Computed values

Ba2SrCa3Mg6 [C2/m, #12] by SevenNet-0 (machine-learned potential) -> ΔHf 0.0 eV per atom
In4GaSb5 [R3m] by revTPSS -> D(E) averaged from about 0.2 eV below to about 0.2 eV above EF 0.043 states/eV per atom
MoRu [Pm-3m, #221] by PBEsol+SOC (remark: doubtful) -> net magnetization 0.3 μ_B/atom
BaIn4GeSi2 [P4/mmm] by SG4 -> D(E) averaged from about 0.2 eV below to about 0.2 eV above EF 0.410 states/eV per atom
FeGa2Te4 [P-42m] by HISS (remark: not the ground state) -> largest atomic spin magnetic moment 3.670 Bohr magnetons
Y3RuAl3Sn2 [P-62m] by DFT-PBEsol -> D(E) averaged from about 0.2 eV below to about 0.2 eV above EF 0.401 states/eV per atom, Hill shear modulus 57.66 GPa, Hill-averaged Young's modulus 141.6 GPa, elastic stiffness c11 138.7 GPa, elastic stiffness c12 48.71 GPa, elastic stiffness c13 60.89 GPa
beta-Sn3N4 [P63/m] by DFT (LDA) -> atomic volume 16 Å³/atom
InGa3P3Sb [P3m1, #156] by DFT (LDA) -> ΔHf -0.2 eV per atom
MoPt3 [Pmmn, #59], -0.8% isotropic strain within the (100) plane by PET-OMat-S (machine-learned potential) (remark: without LO-TO splitting) -> highest Γ-point phonon frequency 203 cm^-1
SnPtO4 [Fdd2] by DFT-r2SCAN -> average distance from Sn to its 6 nearest neighbors 2.049 Å
ordered AlAs0.4P0.6 [R3m, #160] by DFT-r2SCAN -> calculated Eg^dir 2.667 eV
GeS2 [I-42d, #122], +2.4% [110] uniaxial strain by DFT-r2SCAN -> a-axis length 5.738 Å, unit-cell parameter c 8.897 Å, mass density 3.101 g/cm3, mean NN distance 2.227 Å, minimum first-shell distance around Ge 2.227 Å, longest Ge bond length in the first coordination shell 2.228 Å; vs observed: unstrained GeS2 (I-42d): a = 5.48, c = 9.143 Å (diffraction); unstrained GeS2 (orthorhombic, Fdd2): density 3.01 g/cm³ (298 K)
In2TeS4 [C2/m, #12] by MACE-MPA-0+D3(BJ) (machine-learned potential) (remark: without LO-TO splitting) -> highest Γ-point phonon frequency 334 cm^-1
In4BPSb4 [R3m, #160] by DFT-HSE06 -> D(E) averaged from about 0.2 eV below to about 0.2 eV above EF 0.096 states/eV per atom
rock-salt TaC [Fm-3m, #225] by r²SCAN-L -> ΔHf -0.7 eV per atom; vs observed: formation enthalpy -143.6 kJ/mol (298 K)
TiMnIrNi [Pmmm] by DFT-PBEsol (remark: not the ground state; doubtful: it relaxed to a cell whose proportions differ from the given one's by over 8%) -> ΔHf -0.4 eV per atom
BeZnSe2 [P3m1], -3% uniaxial strain along [0001] by DFT-r2SCAN -> a-axis length 3.846 Å, unit-cell parameter c 6.134 Å, mass density 4.910 g/cm3, mean NN distance 2.275 Å, minimum first-shell distance around Se 2.197 Å, longest Se bond length in the first coordination shell 2.400 Å
Mg2Ge4Te2SSe3 [Cm, #8] by DFT-r2SCAN (remark: doubtful: the cell and its end members may not have kept one structure) -> formation energy referenced to the Cm phases of Mg2Ge4S3Se3 and Mg2Ge4Te3Se3 -12.86 meV atom⁻¹
ordered Mg2Sn0.5Ge0.5 [P4/mmm, #123] by DFT-PBEsol -> mass density 3.408 g/cm3, mean NN distance 2.811 Å, average distance from Ge to its 8 nearest neighbors 2.798 Å, average distance from Sn to its 8 nearest neighbors 2.877 Å
MnPd2 [C2/m, #12] by WC (remark: not the ground state) -> ΔHf -0.2 eV per atom
Sc2AlN3 [I4/mmm], -1% biaxial strain in the (001) plane by PBEsol on HSE06 bands with spin–orbit coupling -> μn (directional avg., T = 300 K) 389.1 cm²/Vs, mean mobility of electrons parallel to the strained plane at T = 300 K 550.2 cm²/Vs, electron mobility perpendicular to the strained plane at 300 K 67.08 cm²/Vs, direction-averaged hole drift mobility at 300 K 233.6 cm²/Vs, hole mobility at 300 K averaged over directions in the strained plane 275.2 cm²/Vs, hole mobility perpendicular to the strained plane at 300 K 150.3 cm²/Vs
SiGe5 [P63mc, #186] by PET-OMAD-S (machine-learned potential) (remark: without LO-TO splitting) -> highest Γ-point phonon frequency 382 cm^-1
Sr2SiGeN4 [I-4] by DFT (LDA) -> calculated bandgap 3.4 eV
monoclinic Ga2S3 [Cc, #9], -1.2% isotropic strain within the (001) plane by DFT-PBEsol -> elastic strain energy 1.422 meV atom⁻¹, direction-averaged in-plane stress σip (positive for tension) -0.935 GPa